First-principles data

Compound & Space group & Case & measured & Theory & Remark & Result \\
\hline
Si$_2$BP & No. 122 & - & - & HSE06 with spin-orbit coupling where it matters, at 300 K & - & electron density-of-states effective mass (HSE06) 0.59 mₑ \\
Mg$_2$Hg$_2$OF$_6$ & No. 227 & - & - & HSE06 & - & calculated E$_g$^dir 2.93 eV \\
Y$_2$Ti$_3$O$_9$ & No. 62 & - & - & HSE06 & - & calculated E$_g$^dir 3.96 eV; ρ$_{calc}$ 4.75 g cm⁻³; signed distance to the hull of all other phases (positive above) 54 meV atom⁻¹ \\
NiTeO$_3$ & No. 62 & - & - & Boltzmann equation in r2SCAN+U & without scattering by spins & κ$_{lat}$ anisotropy ratio (max/min) at 300 K from BTE calculations using r2SCAN with a Hubbard U correction 1.10; lattice thermal conductivity along the least conductive direction at 300 K (BTE, r2SCAN+U) 4.38 W/(m·K); κ$_l$,avg (300 K, phonon BTE, r2SCAN+U) 4.54 W/(m·K) \\
Y$_2$O$_2$Te & No. 139 & start: r²SCAN & - & GW (G0W0 from r2SCAN) & - & calculated VBM–CBM gap 2.27 eV \\
IrPSe4 & P2/m & temperature: 300 & - & r2SCAN+rVV10 & - & κ$_{ph}$ ∥ c (300 K, BTE, r2SCAN) 23.01 W/(m·K) \\
MgMnTiS$_4$ & No. 74 & (001)-oriented surface & - & r²SCAN & - & E$_{vac}$ − E$_F$ 6.49 eV \\
corundum-type V$_2$O$_3$ & - & (10-14)-oriented surface & V2O3 (R-3c): work function 4.9 eV (photoemission spectroscopy) & r²SCAN & - & E$_{vac}$ − E$_F$ 4.35 eV \\
SrGeSe$_2$ & No. 14 & temperature: 300 & - & r2SCAN+rVV10 & - & largest principal value of the r2SCAN BTE lattice thermal conductivity tensor at 300 K 3.09 W/(m·K); average lattice thermal conductivity κ$_L$ at 300 K without isotope scattering (Boltzmann transport equation, r2SCAN) 2.20 W/(m·K); τ$_{4ph}$⁻¹/τ$_{tot}$⁻¹ for heat-carrying modes (r2SCAN-BTE, T = 300 K) 8.9 %; mean free path above which phonons carry half of the heat at 300 K (Boltzmann transport, r²SCAN) 11.3 nm; r2SCAN phonon thermal conductivity in the a direction at 300 K from Boltzmann transport theory 2.24 W/(m·K); BTE-calculated b-direction phonon thermal conductivity κ$_{ph}$ at 300 K in r2SCAN 1.27 W/(m·K) \\
RbEr$_2$Cu$_3$S$_5$ & No. 63 & - & volume 20.28 Å³/atom (diffraction) & r²SCAN & - & average volume per atom 20.1 Å³ per atom \\
KNbOI4 & C2 & - & - & a calculation of effective masses (r2SCAN on HSE06's structure, without spin-orbit coupling) & - & energy separation between the highest and second-highest valence bands at the VBM k-point 0.34 eV \\
BaSrCoN$_2$ & No. 12 & (20-1)-oriented surface & - & r²SCAN & - & surface energy σ 0.54 J/m2 \\
YInSe$_2$ & No. 166 & (0001)-oriented surface & - & r2SCAN+rVV10 & may be polar & surface energy σ 0.67 J/m2 \\
luzonite (Cu$_3$AsS$_4$) & - & temperature: 300, mass of: As, mass: 10.8 & - & Boltzmann equation in r2SCAN+rVV10, with As's mass set to 10.8 & without scattering by electrons & b-direction κ$_{ph}$ at 300 K from the Peierls–Boltzmann equation at the r²SCAN level, with one element assigned a different atomic mass 5.92 W/(m·K); κ$_{ph}$ ∥ c (300 K, phonon BTE, DFT-r2SCAN, modified mass for one element) 5.19 W/(m·K) \\
AgHg$_2$InSe$_4$ & No. 8 & - & - & Boltzmann equation in r2SCAN+rVV10 & - & mean relative phonon linewidth at 300 K (dispersion-corrected r2SCAN) 11.8 % \\
GaAlSb2 & R3m & (11-20) surface & - & r2SCAN+rVV10 & - & VBM depth below vacuum 4.89 eV \\
Nd$_2$O$_2$(CO$_3$) & No. 63 & - & - & r2SCAN+rVV10 & - & modulus of rigidity 52 GPa; Young's modulus (Y) 138 GPa \\
MgZrAg & No. 129 & - & - & Meep, on r2SCAN & - & dense L/S contrast of the mask 93.8 %; two-pitch best-focus delta of the mask 12.5 nm \\
LaRhIn$_5$ & No. 123 & - & - & r2SCAN, with independent particles & - & extinction coefficient κ of the film at a wavelength of 193 nm 2.24; film refractive index at 193 nm 1.16 \\
wurtzite MgS & No. 186 & - & - & PBEsol & - & modulus of rigidity 18 GPa; Young's modulus (Y) 48 GPa \\
La(CN$_2$)F & No. 63 & - & - & strained cells' stresses (r2SCAN) & - & longitudinal modulus C$_L$ as entered in AMSET 160 GPa \\
Co$_{13}$Ga$_3$ & No. 38 & - & - & r²SCAN & - & modulus of rigidity 79 GPa; Young's modulus (Y) 208 GPa \\
stannite CuZn2GaSe4 & I-42m & - & - & a thermal average over PBEsol's bands (fitted to HSE06's) & - & electron conductivity effective mass (HSE06) 0.136 mₑ \\
ZrSnS$_3$ & No. 62 & - & band gap 1.16 eV (powder, optical measurement), density 4.302 g/cm³ (orthorhombic, calculated from X-ray cell) & HSE06+D3 & - & calculated E$_g$^dir 1.28 eV; ρ$_{calc}$ 4.51 g cm⁻³; signed distance to the hull of all other phases (positive above) -9 meV atom⁻¹ \\
wurtzite-stannite Cu$_2$MgSiS$_4$ & - & - & - & an optimally tuned hybrid (PBE-based, with a spin-orbit correction) & - & calculated direct–fundamental bandgap difference (optimally tuned hybrid functional) 0.00 eV \\
Sr$_2$SiS$_4$ & No. 4 & (10-1)-oriented surface & - & r²SCAN & - & VBM depth below vacuum 4.82 eV \\
zinc-blende BePo & No. 216 & - & - & DD-r2SCANH with spin-orbit coupling & - & DD-r2SCANH minimum direct gap minus fundamental gap 0.27 eV \\
NaAlSe2 & I4/mcm & - & - & HSE06 & - & calculated VBM–CBM gap 3.24 eV \\
thortveitite-type Mg2As2O7 & C2/m & - & - & HSE06 & - & calculated E$_g$^dir 5.52 eV; bandgap calculated with spin–orbit coupling (SOC) 5.52 eV \\
Ag$_6$Si$_2$O$_7$ & No. 13 & - & - & r²SCAN & - & formation energy per atom -1.29 eV per atom \\
monoclinic Cu$_2$GeS$_3$ & No. 9 & temperature: 300 & thermal conductivity 1.2 W/(m K) (polycrystal, 298 K) & HSE06 & - & HSE06 κ$_{ph}$(300 K) along the crystallographic c axis from the Peierls–Boltzmann equation 4.09 W/(m·K) \\
La$_4$CoSn & No. 12 & (11-1)-oriented surface & - & r²SCAN & - & E$_{vac}$ − E$_F$ 2.50 eV \\